First-principles data

r2SCAN gives Ba2PdS (Fd-3m) a volume per atom of 33.8 Å^3/atom.
PET-OMat-S (machine-learned potential) predicts that Ir4NiCu (P3m1) has a volume per atom of 13.7 Å^3/atom.
PBEsol gives cubic La2CaO4 (#227) a volume per atom of 18.2 Å^3/atom.
PBEsol gives rhombohedral W2V6Ti3Ta (#160) a volume per atom of 15.0 Å^3/atom.
PET-MAD-S 1.6 (machine-learned potential) gives monoclinic Ag2SrGeS3Se (#3) a volume per atom of 23.4 Å^3/atom.
PBEsol predicts that tetragonal NiCoV2Si2 (#115) (-1% biaxial strain in the (001) plane) has a volume per atom of 13.0 Å^3/atom.
PBEsol gives trigonal Mo2Ta3Nb4 (#164) a volume per atom of 17.0 Å^3/atom.
r2SCAN predicts that La2NiSe4 (Fmmm) has a volume per atom of 24.7 Å^3/atom.
BEEF-vdW predicts that tetragonal Ga2ZnW (#119) has a volume per atom of 15.2 Å^3/atom.
PBEsol predicts that tetragonal AlNi4Y2Si3 (#115) (+1.6% biaxial strain in the (001) plane) has a volume per atom of 15.0 Å^3/atom.
HSE06 gives monoclinic SiO2 (#4) a volume per atom of 15.6 Å^3/atom. In experiments on SiO2 (P3221), the volume is 12.55 Å³/atom (diffraction).
rVV10 predicts that triclinic SnHfSe4 (#2) (P-1 order with 67% unlike pairs) has a volume per atom of 27.2 Å^3/atom.
HSE06 predicts that akimotoite (MgSiO3) (-1.5% biaxial strain in the (11-20) plane) has a volume per atom of 8.5 Å^3/atom. In the lab, unstrained MgSiO3 (R-3) shows a volume of 8.75 Å³/atom (diffraction).
MACE-MPA-0 (machine-learned potential) predicts that orthorhombic GaAu3 (#71) (remark: doubtful: it relaxed to a cell whose proportions differ from the given one's by over 8%) has a volume per atom of 17.8 Å^3/atom.
rev-vdW-DF2 predicts that Ti2MnPt2CuAl2 (P-4m2) has a volume per atom of 14.0 Å^3/atom.
r2SCAN predicts that rhombohedral CuTePSe (#160) has a volume per atom of 24.2 Å^3/atom.
SevenNet-0 (machine-learned potential) predicts that rhombohedral MoTaCN (#166) has a volume per atom of 11.0 Å^3/atom.
LDA gives monoclinic Sn2Hg2AsSb3 (#5) a volume per atom of 31.6 Å^3/atom.
LDA gives TiFeCoGe (F-43m) a volume per atom of 11.5 Å^3/atom.
HSE06 predicts that tetragonal Al4InAs4Sb (#119) (+0.8% biaxial strain in the (001) plane) has a volume per atom of 25.3 Å^3/atom.
PBEsol predicts that triclinic Cu13Pd2 (#2) (+3% biaxial strain in the (001) plane) has a volume per atom of 12.0 Å^3/atom.
r2SCAN+SOC gives rhombohedral Zn2Hg2Pd (#166) a volume per atom of 16.9 Å^3/atom.
MACE-MPA-0 (machine-learned potential) predicts that Ta2Mn3Al (P4/mmm) (-2.4% biaxial strain in the (110) plane) has a volume per atom of 13.5 Å^3/atom.
HSE06 predicts that rhombohedral NiCaF6 (#148) (+1.2% biaxial strain in the (11-20) plane) has a volume per atom of 13.9 Å^3/atom.
r2SCAN+D3(BJ) predicts that rhombohedral COS (#160) (at 2 GPa) has a volume per atom of 17.6 Å^3/atom.
r2SCAN predicts that cubic RuScBa2O6 (#225) (remark: not the ground state) has a volume per atom of 13.5 Å^3/atom.
LDA predicts that tetragonal NiVZr2Ge2 (#115) has a volume per atom of 15.6 Å^3/atom.
HSE06+D3(BJ) gives monoclinic VZr2HfTe8 (#10) a volume per atom of 27.0 Å^3/atom.
PET-MAD-S 1.6 (machine-learned potential) gives monoclinic Hg3SeTe2 (#9) a volume per atom of 33.5 Å^3/atom.
SevenNet-l3i5 (machine-learned potential) gives tetragonal FeMnYGe2 (#119) a volume per atom of 16.6 Å^3/atom.
r2SCAN+D3(BJ) predicts that Mo3S4Te2 (P3m1) has a volume per atom of 20.7 Å^3/atom.
SevenNet-0 (machine-learned potential) predicts that SrAlGeH (P3m1) (-1% biaxial strain in the (10-10) plane) has a volume per atom of 19.7 Å^3/atom.